Calculated properties

| Crystal | Symmetry | Case | Functional | Computed band gap [eV] | experimental value |
|---|---|---|---|---|---|
| CdHfTiO5 | No. 36 | - | r²SCAN | 3.44 | - |
| InPO4 | I-4 | (100) surface, 7.8 Å film | HSE12s | 5.51 | bulk InPO4 (orthorhombic, Cmcm): band gap 4.5 eV |
| (110)-oriented Sr2MgSn surface | No. 225 | t_film = 11.3 Å | r2SCAN+D3(BJ)-ATM | 0.00 | - |
| KHBr2 | P63/mmc | (11-20) surface, 10.2 Å film | HSE06 | 5.56 | - |
| (001)-oriented WRh3 surface | No. 59 | t_film = 14.2 Å | r²SCAN | 0.00 | - |
| (110)-oriented Ti2RuRh surface | No. 225 | t_film = 4.3 Å | HSE06 | 0.00 | - |
| α-germanium selenide | No. 62 | - | GW (G0W0@HSE06) | 1.34 | band gap 1.2 eV (optical) |
| (100)-oriented Ba2Sc2Sb2P surface | No. 139 | t_film = 4.9 Å | r²SCAN | 0.00 | - |